Crystal; Space group; Case; experiment; Method; Remark; Result
zinc-blende BrCu; -; -; volume = 23.09 Å³/atom (diffraction); PBEsol+SOC; -; average volume per atom 21.8 A^3/atom
TaNbVN3; P3; -; -; MS2; doubtful: it includes the strain energy of another functional's geometry; E_form -1.15 eV/atom
Hf2Ge; I4/mcm; -2% biaxial strain in the (001) plane; -; r2SCAN+SOC; -; "density of electronic states g(E) within roughly 0.2 eV on either side of the Fermi level 0.388 states/eV per atom; average in-plane normal stress (+ tensile, − compressive) -6.640 GPa"
Ba2MnO2P2Zn2; I4/mmm, no. 139; with the lattice vectors of Ba2MnZn2As2O2; -; r²SCAN; without LO-TO splitting; ω_max(Γ) 391 cm^-1
NiSbTi; P63mc, no. 186; -; NiSbTi (F-43m): volume = 16.87 Å³/atom (diffraction); GGA-PBEsol; -; average volume per atom 16.1 A^3/atom
SrLa; P4/nmm; -; -; HSE06; doubtful: it includes the strain energy of another functional's geometry; E_form 0.10 eV/atom
SrH2S2; P-3m1; -; -; HSE06; -; computed bandgap 4.53 eV
Zn3AsClI2; Pm; -; -; PET-OMAD-S+D3(BJ) (machine-learned potential); -; average volume per atom 26.7 A^3/atom
L12 Ni3Ti; Pm-3m, no. 221; -; -; rSCAN; -; "density of electronic states g(E) within roughly 0.2 eV on either side of the Fermi level 0.438 states/eV per atom; average Fermi velocity 2.070 10⁵ m/s"
BHf3Ni2Rh3; P-62m, no. 189; -; -; r²SCAN; -; average volume per atom 14.1 A^3/atom
AgF6KZr; P312, no. 149; external pressure of 10 GPa; -; HSE06; -; average volume per atom 14.7 A^3/atom
chalcopyrite ZnSiAs2; I-42d; at 1.5 GPa; ZnSiAs2 (chalcopyrite, I-42d) at ambient pressure: band gap = 1.7 eV (298 K); r2SCAN+rVV10; -; computed bandgap 1.34 eV
TaRh2Al; I4/mmm; -; -; HISS; -; density of electronic states g(E) within roughly 0.2 eV on either side of the Fermi level 0.089 states/eV per atom
HfMo3N4; Pm-3m; -; -; GGA-PBEsol; without LO-TO splitting; ω_max(Γ) 512 cm^-1
IrLa4Zn3; P4/mmm, no. 123; -; -; rev-vdW-DF2; -; computed bandgap 0.00 eV
GeZr; Cmcm, no. 63; -; -; r²SCAN; -; E_form -0.87 eV/atom